Calculated properties

- Ba6SbB3S12 (space group P21/c): BEEF-vdW cell volume per atom 26.8 Å³ per atom; vs observed: volume = 25.59 Å³/atom (293 K, diffraction)
- MnGeO3 (space group Pbca): HSE06 Θ_D 437 K; vs observed: Debye temperature = 230 K (orthopyroxene (enstatite type), calorimetric, from heat capacity between 15.6 and 29 K)
- marcasite-type OsAs2: AM05 unit-cell edge length a 5.414 Å, b 6.177 Å, unit-cell parameter c 2.998 Å; vs observed: a = 5.412, b = 6.19, c = 3.013 Å (on the paper's own axes)
- berndtite (tin disulfide) (space group P-3m1), using the r2SCAN-rVV10 relaxed structure: r2SCAN+rVV10 with independent particles and G0W0's gap, where absorption reaches 1 per μm (remark: by direct transitions alone, 0.42 eV above the indirect gap) calculated E_g^opt 3.01 eV; vs observed: band gap = 2.3 eV (hexagonal)
- CsCdAuS2 (space group Cmme), using the r2SCAN-rVV10 relaxed structure: QSGW calculated minimum direct band gap 4.56 eV
- thallium tetrathiophosphate (space group Pnma): HSE06 unit-cell edge length a 9.187 Å, b 10.965 Å, unit-cell parameter c 9.334 Å; vs observed: a = 8.733, b = 10.849, c = 8.959 Å (diffraction, on the paper's own axes)
- C49 zirconium disilicide, structure relaxed at the r²SCAN level: RPA (remark: from hcp Zr) formation energy from the elements -0.62 eV atom⁻¹; vs observed: formation enthalpy = -151.1 kJ/mol, or -0.522 eV/atom (orthorhombic)
- chalcopyrite silver gallium sulfide: MS2 calculated energy band gap 1.39 eV; vs observed: band gap = 2.7 eV (chalcopyrite, 298 K)
- hcp Ru (space group P63/mmc): r2SCAN+D3 isotropic modulus of rigidity 216 GPa, Young's modulus of a randomly oriented polycrystal 538 GPa, isotropic transverse contraction ratio 0.244, C11 632 GPa, C12 206 GPa, C13 192 GPa; vs observed: shear modulus = 173 GPa (hcp), Young's modulus = 411.88 GPa, Poisson's ratio = 0.25 (hcp, 298 K, annealed), C11 = 563 GPa (hexagonal, single crystal, 298 K), C12 = 187.8 GPa (hcp), C13 = 168.2 GPa (hcp, single crystal, 298 K, adiabatic)
- vanadium (space group Im-3m): BEEF-vdW unit-cell edge length a 3.000 Å; vs observed: a = 3.04 Å (bcc, 298 K)
- tetratitanium heptoxide (space group P-1): optB88-vdW spin contribution to the Ti magnetic moment 0.27 Bohr magnetons
- elpasolite cesium silver indium chloride: HSE06 unit-cell edge length a 10.621 Å; vs observed: a = 10.481 Å (cubic double perovskite (elpasolite), powder XRD)
- FeTe2O5Br (space group P21/c): PBE longitudinal sound speed c_l 3.04 km/s, transverse sound speed c_T 1.69 km/s, Θ_D 206 K
- iron digermanide (space group I4/mcm): r2SCAN+rVV10 formation energy from the elements 0.06 eV atom⁻¹
- Heusler Ni2MnSn (space group Fm-3m): r2SCAN cell volume per atom 13.6 Å³ per atom; vs observed: volume = 13.85 Å³/atom (diffraction)
- calcium metaniobate (space group Pbcn): PBE electronic contribution to the dielectric constant 4.63
- rock-salt lanthanum antimonide: PBE formation energy from the elements -1.27 eV atom⁻¹; vs observed: formation enthalpy = -261.1 kJ/mol, or -1.353 eV/atom (300 K, direct-reaction isoperibol calorimetry)
- CsSmGeSe4 (space group P212121), on the r2SCAN+rVV10 structure: HISS (remark: 4f levels left out) calculated minimum direct band gap 2.98 eV; vs observed: band gap = 2.2 eV (orthorhombic)
- hcp thulium (space group P63/mmc): AM05 (remark: 4f moments left out) spin contribution to the Tm magnetic moment 0.00 Bohr magnetons; vs observed: ordered moment = 7 μB (hexagonal, for Tm, neutron diffraction)
- orthorhombic Ba2SiO4 (space group Pnma): vdW-DF2 cell volume per atom 17.1 Å³ per atom; vs observed: volume = 15.84 Å³/atom (diffraction)
- η-TiNi3: r2SCANh bulk elastic modulus 221 GPa
- B1 lithium hydride: rVV10 calculated minimum direct band gap 3.19 eV
- tetragonal sodium thiophosphate (space group P-421c): r2SCAN, harmonic (remark: without LO-TO splitting) highest optical phonon frequency at Γ 560 cm-1; vs observed: highest zone-centre phonon = 570 cm⁻¹ (powder, 100 K, Raman)
- bismuth oxyiodate (space group Pca21): MS2 formation energy from the elements -0.79 eV atom⁻¹
- Ba3Tb2P4S16 (space group Pbcn): optB88-vdW (remark: 4f levels left out) calculated minimum direct band gap 2.24 eV
- TbPO4 (space group I41/amd): MS2 bulk elastic modulus 150 GPa
- Hf5Sn3 (space group P63/mcm): vdW-DF2 cell volume per atom 23.4 Å³ per atom; vs observed: volume = 21.79 Å³/atom (diffraction)
- rhombohedral nickel subsulfide: r2SCAN-L magnetization M 0.00 Bohr magnetons per atom
- boron subphosphide (space group R-3m): HSEsol formation energy from the elements -0.33 eV atom⁻¹; vs observed: formation enthalpy = -129.7 kJ/mol (298 K, from white phosphorus; uncertainty up to 25 kcal/mol; assumed Debye temperature used, vapour equilibrium)
- chalcopyrite silver aluminum selenide (space group I-42d), structure relaxed at the r²SCAN level: mTASK calculated minimum direct band gap 3.07 eV; vs observed: band gap = 2.55 eV
- BaSm2CuO5 (space group Pnma): HSEsol formation energy from the elements -2.84 eV atom⁻¹
- HgSO4 (space group Pmn21): HSEsol cell volume per atom 12.5 Å³ per atom; vs observed: volume = 12.65 Å³/atom (diffraction)